Calculated properties

We ran r2SCAN meta-GGA on full-Heusler ScPd2Sn (+3% uniaxial strain along [001], other dimensions held) and found that its resistivity from phonons at 300 K (in the basal plane) is 58.72 μΩ cm, its resistivity from phonons at 300 K (along c) is 55.27 μΩ cm, its electron-phonon coupling constant λ is 0.946 and its electrons' mean free path at 300 K is 3.143 nm. When unstrained ScPd2Sn (Fm-3m) is measured, the electron–phonon coupling constant is 0.52 (polycrystal, by McMillan's formula, inverted McMillan formula from Tc and the Debye temperature). When unstrained ScPd2Sn (Fm-3m) is measured, the resistivity is 86.38 μΩ cm (polycrystal, 300 K, ac van der Pauw four-probe).
We ran r2SCAN meta-GGA on Ge3C (P3m1) and found that its resistivity from phonons at 300 K (in the basal plane) is 42.77 μΩ cm, its resistivity from phonons at 300 K (along c) is 122.7 μΩ cm, its electron-phonon coupling constant λ is 0.293 and its electrons' mean free path at 300 K is 9.043 nm.
We ran r2SCAN meta-GGA on ZrCoAl5 (#123) and found that its resistivity from phonons at 300 K (in the basal plane) is 8.047 μΩ cm, its resistivity from phonons at 300 K (along c) is 14.64 μΩ cm, its electron-phonon coupling constant λ is 0.197 and its electrons' mean free path at 300 K is 17.32 nm.
We ran r2SCAN meta-GGA on CaScPt2Ga2 (P-3m1) (on the lattice of SrScPt2Ga2) and found that its resistivity from phonons at 300 K (in the basal plane) is 20.91 μΩ cm, its resistivity from phonons at 300 K (along c) is 58.96 μΩ cm, its electron-phonon coupling constant λ is 0.585 and its electrons' mean free path at 300 K is 4.862 nm.
We ran r2SCAN meta-GGA on SrNiSi2 (#160) and found that its resistivity from phonons at 300 K (in the basal plane) is 18.02 μΩ cm, its resistivity from phonons at 300 K (along c) is 60.69 μΩ cm, its electron-phonon coupling constant λ is 0.246 and its electrons' mean free path at 300 K is 11.58 nm.
We ran r2SCAN meta-GGA on YSc2Pd3 (#123) and found that its resistivity from phonons at 300 K (in the basal plane) is 12.31 μΩ cm, its resistivity from phonons at 300 K (along c) is 15.60 μΩ cm, its electron-phonon coupling constant λ is 0.360 and its electrons' mean free path at 300 K is 7.102 nm.
When Sc3Pd2Mg (P4/mmm) (on the lattice of Sc3Pd2Zn) is calculated with r2SCAN meta-GGA, the resistivity from phonons at 300 K (in the basal plane) is 16.93 μΩ cm, the resistivity from phonons at 300 K (along c) is 39.92 μΩ cm, the electron-phonon coupling constant λ is 0.359 and the electrons' mean free path at 300 K is 5.782 nm.
We ran DFT (PBEsol) on InBSb2 (#115) (+1.6% uniaxial strain along [001]) (remark: doubtful) and found that its resistivity from phonons at 300 K (in the basal plane) is 71.19 μΩ cm, its resistivity from phonons at 300 K (along c) is 78.92 μΩ cm, its electron-phonon coupling constant λ is 0.192 and its electrons' mean free path at 300 K is 11.27 nm.
When MAX-phase Zr2InN is calculated with r2SCAN meta-GGA, the resistivity from phonons at 300 K (in the basal plane) is 29.36 μΩ cm, the resistivity from phonons at 300 K (along c) is 34.55 μΩ cm, the electron-phonon coupling constant λ is 0.411 and the electrons' mean free path at 300 K is 6.454 nm.
When BaPdGe3 (#107) is calculated with DFT (PBEsol), the resistivity from phonons at 300 K (in the basal plane) is 15.92 μΩ cm, the resistivity from phonons at 300 K (along c) is 28.38 μΩ cm, the electron-phonon coupling constant λ is 0.395 and the electrons' mean free path at 300 K is 9.204 nm.
We ran r2SCAN meta-GGA on TiAg2In4 (#123) and found that its resistivity from phonons at 300 K (in the basal plane) is 20.41 μΩ cm, its resistivity from phonons at 300 K (along c) is 36.70 μΩ cm, its electron-phonon coupling constant λ is 0.422 and its electrons' mean free path at 300 K is 8.192 nm.
When V2ZnN (#166) is calculated with r2SCAN meta-GGA, the resistivity from phonons at 300 K (in the basal plane) is 22.50 μΩ cm, the resistivity from phonons at 300 K (along c) is 19.16 μΩ cm, the electron-phonon coupling constant λ is 0.343 and the electrons' mean free path at 300 K is 5.713 nm.
We ran r2SCAN meta-GGA on BaCaPdGa (R3m) and found that its resistivity from phonons at 300 K (in the basal plane) is 62.79 μΩ cm, its resistivity from phonons at 300 K (along c) is 100.7 μΩ cm, its electron-phonon coupling constant λ is 0.652 and its electrons' mean free path at 300 K is 3.317 nm.
When ScCdAg2 (#99) is calculated with r2SCAN meta-GGA, the resistivity from phonons at 300 K (in the basal plane) is 21.81 μΩ cm, the resistivity from phonons at 300 K (along c) is 20.71 μΩ cm, the electron-phonon coupling constant λ is 0.403 and the electrons' mean free path at 300 K is 5.997 nm.
We ran r2SCAN meta-GGA on InSc2Zr (#123) and found that its resistivity from phonons at 300 K (in the basal plane) is 33.44 μΩ cm, its resistivity from phonons at 300 K (along c) is 93.47 μΩ cm, its electron-phonon coupling constant λ is 0.476 and its electrons' mean free path at 300 K is 3.740 nm.
We ran DFT (PBEsol) on SrY3Zn2 (P4/mmm) (on the lattice of SrCa3Zn2) and found that its resistivity from phonons at 300 K (in the basal plane) is 96.97 μΩ cm, its resistivity from phonons at 300 K (along c) is 337.2 μΩ cm, its electron-phonon coupling constant λ is 0.773 and its electrons' mean free path at 300 K is 1.562 nm.
When SrGa2H2 (#164) is calculated with DFT (PBEsol) (remark: doubtful), the resistivity from phonons at 300 K (in the basal plane) is 30.43 μΩ cm, the resistivity from phonons at 300 K (along c) is 35.08 μΩ cm, the electron-phonon coupling constant λ is 0.088 and the electrons' mean free path at 300 K is 35.40 nm.
We ran r2SCAN meta-GGA on Ru4RhAl5 (#123) and found that its resistivity from phonons at 300 K (in the basal plane) is 7.866 μΩ cm, its resistivity from phonons at 300 K (along c) is 12.43 μΩ cm, its electron-phonon coupling constant λ is 0.347 and its electrons' mean free path at 300 K is 9.695 nm.
When Hf2Nb2Cu (#139) is calculated with r2SCAN meta-GGA, the resistivity from phonons at 300 K (in the basal plane) is 24.63 μΩ cm, the resistivity from phonons at 300 K (along c) is 62.36 μΩ cm, the electron-phonon coupling constant λ is 0.638 and the electrons' mean free path at 300 K is 3.329 nm.
We ran r2SCAN meta-GGA on Y2Pt3PdSi2 (#156) and found that its resistivity from phonons at 300 K (in the basal plane) is 16.10 μΩ cm, its resistivity from phonons at 300 K (along c) is 58.29 μΩ cm, its electron-phonon coupling constant λ is 0.412 and its electrons' mean free path at 300 K is 7.431 nm.
When V5RuSi2 (#115) is calculated with r2SCAN meta-GGA, the resistivity from phonons at 300 K (in the basal plane) is 56.48 μΩ cm, the resistivity from phonons at 300 K (along c) is 40.76 μΩ cm, the electron-phonon coupling constant λ is 0.416 and the electrons' mean free path at 300 K is 3.521 nm.
We ran r2SCAN meta-GGA on HfPtAgCu (#119) and found that its resistivity from phonons at 300 K (in the basal plane) is 24.82 μΩ cm, its resistivity from phonons at 300 K (along c) is 65.68 μΩ cm, its electron-phonon coupling constant λ is 0.288 and its electrons' mean free path at 300 K is 8.360 nm.
We ran r2SCAN meta-GGA on Mg3TiRh4 (#123) and found that its resistivity from phonons at 300 K (in the basal plane) is 6.420 μΩ cm, its resistivity from phonons at 300 K (along c) is 6.312 μΩ cm, its electron-phonon coupling constant λ is 0.157 and its electrons' mean free path at 300 K is 20.63 nm.
We ran r2SCAN meta-GGA on SrMg2PtCd (#107) (on the lattice of SrMg2PtIn) and found that its resistivity from phonons at 300 K (in the basal plane) is 15.03 μΩ cm, its resistivity from phonons at 300 K (along c) is 14.91 μΩ cm, its electron-phonon coupling constant λ is 0.332 and its electrons' mean free path at 300 K is 10.70 nm.